Computed values

orthorhombic SrGa2S4 [Cccm], sulfur-site arsenic (AsS) (site 1 of 2), 1/32 substitution; hybrid DFT (HSE06); unit-cell parameter a 6.051 Å; unit-cell edge length b 10.52 Å; c-axis lattice parameter 10.61 Å; ⟨d⟩ from the doped site to its 2 NNs 2.433 Å; ΔV/V (per-atom volumes) 0.484 %
tetragonal PtPdAgGa [P4mm]; DFT-PBEsol; electronic DOS in a window of about ±0.4 eV centered on the Fermi energy 0.263 states/eV per atom; isotropic shear modulus μ (Hill approximation) 55.45 GPa; E_Hill 150.3 GPa; elastic stiffness c11 251.9 GPa; elastic stiffness c12 121.2 GPa; elastic stiffness c13 151.3 GPa
RbNa2Bi [Fm-3m], (110) surface, 16.9 Å film; HISS (remark: doubtful: it includes the strain energy of another functional's geometry); surface energy 0.3 J m-2
cubic Sc6In2N [Fm-3m]; r2SCAN+SOC (remark: doubtful: it includes the strain energy of another functional's geometry); enthalpy of formation -0.9 eV atom⁻¹
alpha′-Ag3In [Pm-3m], indium-site palladium (PdIn), 1/8 substitution; r2SCAN+rVV10+SOC (remark: doubtful: it includes the strain energy of another functional's geometry); substitutional energy -0.2 eV
orthorhombic Ag3AsS4 [Pmn21]; DFT-PBEsol; volume per atom 22 Å^3/atom; vs measured: volume 22.33 Å³/atom (diffraction)
Rh2NiZn3 [P-3m1], (10-10) surface, 3.6 Å film; hybrid DFT (HSE06) (remark: doubtful: it includes the strain energy of another functional's geometry); surface energy 1.9 J m-2
CrB-type NbB [Cmcm]; DFT (r2SCAN); unit-cell parameter a 3.299 Å; unit-cell edge length b 8.743 Å; c-axis lattice parameter 3.166 Å; theoretical density 7.543 g/cm^3; mean nearest-neighbor separation 2.147 Å; closest atom–atom distance 1.884 Å; vs measured: a = 3.298, b = 8.724, c = 3.166 Å (diffraction, on the paper's own axes), density 7.57 g/cm³ (δ, orthorhombic, theoretical density)
monoclinic NaAuI3 [C2/m], (100)-oriented surface, 11.0 Å thick film; TPSS; E_vac − E_VBM 5.7 eV
rhombohedral SnGeSeTe [R3m], (010)-oriented surface, 10.4 Å thick film; DFT (r2SCAN) (remark: doubtful: it includes the strain energy of another functional's geometry); surface energy 0.3 J m-2
cubic ThNiPb [F-43m], (110)-oriented surface, 7.0 Å thick film; DFT (r2SCAN); surface energy 1.4 J m-2
tetragonal TiTaSn4 [I4/mcm], tantalum-site zirconium (ZrTa), 1/4 substitution; mBEEF; electronic DOS in a window of about ±0.4 eV centered on the Fermi energy 0.649 states/eV per atom
orthorhombic Sc3Ru2Co [Cmmm]; hybrid DFT (HSE06); calculated energy gap 0.0 eV
Sc8Sn2Se3S3 [C2/m]; PET-MAD-S 1.6 (machine-learned potential); isotropic shear modulus μ (Hill approximation) 43.27 GPa; E_Hill 108.7 GPa; Γ-point frequency of the computational cell's topmost phonon branch 284.2 cm-1; E_mix (ref. Sc4SnSe3 and Sc4SnS3, both Cmmm) 12.69 meV atom⁻¹; polycrystalline Poisson's ratio ν (Hill average) 0.256; polycrystalline P-wave velocity 5.318 km s⁻¹
triclinic Cd2HgZnS4 [P1]; hybrid DFT (HSE06); calculated largest Eg near the Fermi energy 1.717 eV; calculated HOMO-LUMO gap 1.717 eV
rhombohedral TiW6 [R-3m], titanium-site scandium (ScTi), 1/4 substitution; DFT (r2SCAN); electronic DOS in a window of about ±0.4 eV centered on the Fermi energy 0.489 states/eV per atom
tetragonal MgAuSb [I-4m2], neutral magnesium vacancy (VMg), 24-atom supercell at -2% (001) epitaxial strain; OFR2; electronic DOS in a window of about ±0.4 eV centered on the Fermi energy 0.171 states/eV per atom
monoclinic GeNO2 [Pm], neutral nitrogen vacancy (VN) (site 1 of 2), supercell of 32 atoms; DFT (LDA); total spin moment ms of the cell 3 μB
rhombohedral Ag2ZrCl6 [R-3], (0001)-oriented surface, 17.5 Å thick film; DFT (r2SCAN); E_vac − E_VBM 7.1 eV
Sr2Pt4CuAl3 [P-4m2], Ga substituting for Al (4-fold site), 1 in 12; hybrid DFT (HSE06); substitutional energy 0.2 eV
trigonal BaIrRhO6 [P312], neutral lithium interstitial defect (Li_i), 27-atom simulation cell, with respect to the elemental phases; DFT-PBEsol; E_f -2.3 eV
Fe2Pt2Ni5 [C2/m]; MS-B86bl; net magnetic moment μ 1.1 Bohr magnetons per atom
rhombohedral CaPdNi2 [R-3m], neutral calcium vacancy (VCa) (6-fold site), 36-atom simulation cell, with respect to the elemental phases; hybrid DFT (HSE06) (remark: doubtful: it includes the strain energy of another functional's geometry); E_f 3.3 eV
monoclinic MgZn3O4 [C2/m], (001)-oriented surface, 11.1 Å thick film; DFT (r2SCAN); calculated smallest valence-to-conduction band gap at the same k-point 2.068 eV; vs measured: MgZn3O4 (alloy, P63mc): band gap 3.83 eV (film, optical absorption)